Calculated properties

[PBEsol] (111) L12 hafnium trialuminide surface, 21.1 Å thick film: DOS within ~0.2 eV of EF = 0.401 states/eV per atom
[r²SCAN] zirconium titanate (Pmc2₁), neutral Ti vacancy defect, 24-atom supercell: total spin moment ms of the cell = 4 μB, largest local spin magnetic moment μ_spin = 0.911 μB
[revPBE] HfW₂TiSi₄ (Pmm2), neutral antisite Ti on the W sublattice (site 1 of 2), 32-atom supercell: DOS within ~0.4 eV of EF = 0.507 states/eV per atom
[LDA] (110) Sn₄Pt surface (Ccce), 11.2 Å thick film: work function Φ = 4.38 eV [measured: Sn4Pt (orthorhombic Sn4Pt, Ccce): work function 4.7 eV (film, (010) face, photoemission secondary electron cut-off)]